How well do first-principles methods describe C18H16N2O6 (P-1)?

Volume. Calculations give 9.2 Å³/atom with r2SCAN+rVV10. Measurements give 9.69 Å³/atom (100 K, diffraction).